Computed values

When BeZnSe2 (space group Pmn2_1, no. 31) is calculated with GGA-PBEsol, the theoretical band gap is 2.31 eV.
We ran DD-RSH-CAM on Sc2SiO5 (space group Cmc2_1, no. 36) and found that its theoretical band gap is 7.86 eV.
When HfZrPb (space group P4/nmm, no. 129) is calculated with HSEsol, the theoretical band gap is 0.00 eV.
When KGeSb (space group P3m1, no. 156) is calculated with LDA (remark: doubtful: the gap is so narrow that the bands may be crossed or inverted), the theoretical band gap is 0.12 eV.
When ordered Al0.75Ga0.25O (space group P1, no. 1) is calculated with HSE, the theoretical band gap is 3.38 eV.
We ran HSE on HgIn4As4Se (space group R3m, no. 160) (lattice parameters set to HgIn4As4S values) and found that its theoretical band gap is 0.39 eV.
We ran sX-LDA on Cs2SrH4 (space group I4/mmm, no. 139) and found that its theoretical band gap is 3.12 eV.
We ran HSE on Zn5S4Te (space group Imm2) and found that its theoretical band gap is 2.10 eV.
We ran HSE on Sr2Ir (space group Fm-3m, no. 225) and found that its theoretical band gap is 0.00 eV.
We ran rVV10 on PbS2 (space group P6_3mc, no. 186) (remark: doubtful: it relaxed to a cell whose proportions differ from the given one's by over 8%) and found that its theoretical band gap is 0.00 eV.
We ran DD-RSH-CAM on KSnClI2 (space group P21/m) and found that its theoretical band gap is 3.41 eV.
We ran r²SCAN on chalcopyrite CuAlSe2 (space group I-42d, no. 122) and found that its theoretical band gap is 1.50 eV. In experiments on it, the band gap is 2.5 eV (optical absorption and thermoreflectance).